[BLYP+D3(BJ)] ordered Sr₀.₅Ca₁.₅Si₀.₅Ge₀.₅O₄ [C2]: mixing energy relative to Sr₄SiGeO₈ and Ca₄SiGeO₈ in the F222 structure = 3.098 meV atom⁻¹
[r²SCAN] Al₄GaBAs₆ [Cm] (remark: without LO-TO splitting): highest Γ-point phonon frequency = 582 1/cm
[r2SCAN+D3(BJ)-ATM] Zr3GeO8 [I-42m], +2% biaxial strain in the (110) plane, other dimensions held: ε∞ (isotropic average) = 4.802, static refractive index n(0) averaged over directions = 2.191
[HSE06] SrNbNO2 [P4mm]: volume = 14.1 Å3/atom
[PBEsol] AlIn₆P₆Sb [R3m]: a = 4.173 Å, c lattice constant = 71.93 Å, crystallographic density Dx = 4.701 g/cm3, mean nearest-neighbour distance = 2.528 Å
[rSCAN] Zr₃As₄ [I4̄3d] (remark: doubtful: it includes the strain energy of another functional's geometry): formation energy from the elements = -1.08 eV atom⁻¹
[r²SCAN] HfTiZn2 [P4mm]: lowest zone-center optical phonon frequency (negative if imaginary) = 107.8 1/cm
[r²SCAN] Sc3Pd2Au [P4/mmm] (remark: doubtful): intrinsic resistivity at 300 K = 19.7 μΩ cm
[EAM (force field)] WTa₄ [R3̄m], -4.5% axial strain along [112̄0] at fixed cross-section: strain-induced change in total energy = 39.43 meV atom⁻¹, stress along the uniaxial loading direction (positive for tension) = -16.63 GPa
[HSE06] TlCu2Bi [Pmmn]: lowest zone-center optical phonon frequency (negative if imaginary) = 33.42 1/cm
[EV93] OsSr₂O₆ [P3̄] (remark: doubtful): electron effective mass = 1.12 m0
[PET-OMat-S (machine-learned potential)] D019 GaFe₃ [P6₃/mmc]: volume = 12.2 Å3/atom [experimental value: GaFe3 (Pm-3m): volume = 12.67 Å³/atom (diffraction)]
[PET-MAD-S 1.6 (machine-learned potential)] dimagnesium silicide [P6₃/mmc]: volume = 19.2 Å3/atom [experimental value: Mg2Si (Fm-3m): volume = 21.34 Å³/atom (diffraction)]
[r²SCAN] AuSr₂Si [Amm2]: intrinsic resistivity at 300 K = 45.0 μΩ cm
[rMS-RPBEl] Fe₅As [Cmmm]: electronic density of states near the Fermi level (within about 0.2 eV) = 0.718 states/eV per atom, spin polarisation near the Fermi level = -11.42 %, largest local magnetic moment (spin contribution) = 2.464 Bohr magnetons
[HSE06] tetragonal zircon bismuth orthovanadate, +2.25% biaxial strain in (001), no Poisson relaxation: calculated bandgap energy = 4.14 eV
[PBEsol] Ni4BP [P4/mmm]: intrinsic resistivity at 300 K = 9.3 μΩ cm
[HSE06] Al₃WHf₂ [R3̄m]: elastic modulus C33 = 291.2 GPa, elastic modulus C44 = 121.6 GPa, VRH Poisson's ratio = 0.222, speed of sound (longitudinal, polycrystalline) = 5.469 km s⁻¹, polycrystalline transverse sound velocity = 3.270 km s⁻¹, θD from the mean sound velocity = 415.1 K
[WC] InAl2N3 [P-3m1], at 6 GPa: volume = 9.5 Å3/atom
[HSEsol] ordered K₁.₅Na₀.₅Se [P4̄m2]: calculated bandgap energy = 2.79 eV
[r²SCAN] Pb₂ZrSrO₇ [C2]: electron effective mass = 0.39 m0
[PBEsol+D3] AsPTe₃ [P2/m]: formation energy from the elements = 0.06 eV atom⁻¹
[PET-OMat-S (machine-learned potential)] Ga2AlPAs2 [P3m1]: formation energy from the elements = -0.42 eV atom⁻¹
[TASK] Ag2CdPbSe2Te2 [Fmm2]: electronic density of states near the Fermi level (within about 0.2 eV) = 0.223 states/eV per atom